Formula & Space group & System & lab value & Functional & Result \\
\hline
MnS$_{2}$ (manganese disulfide) & R-3m, rhombohedral & - & - & rev-vdW-DF2 & magnetic moment 0.94 μ_B/atom \\
beta-manganese dioxide & - & - & a = 4.404, c = 2.877 Å (diffraction), density 5.026 g/cm³ (rutile) & HSE06 hybrid DFT & lattice parameter a 4.369 Å; c-axis lattice parameter 2.856 Å; theoretical density 5.296 g/cm3; ⟨d$_{NN}$⟩ 1.866 Å; distance from manganese to the closest atom in its first coordination shell 1.866 Å; maximum first-shell Mn–neighbour separation r$_{max}$ 1.887 Å \\
Mg2Si3 & Pnnm & - & - & r2SCAN meta-GGA & theoretical density 2.303 g/cm3; ⟨d$_{NN}$⟩ 2.527 Å; lattice parameter a 5.673 Å; b 6.461 Å; c-axis lattice parameter 5.226 Å; average Si-site bond length (first coordination sphere) 2.396 Å \\
Fr$_{2}$KI$_{3}$ & P-3m1, trigonal & P-3m1-type order, 33% pairs of dissimilar atoms & - & HSE06 hybrid DFT & lattice parameter a 5.406 Å; c-axis lattice parameter 13.45 Å; theoretical density 4.223 g/cm3; ⟨d$_{NN}$⟩ 3.801 Å \\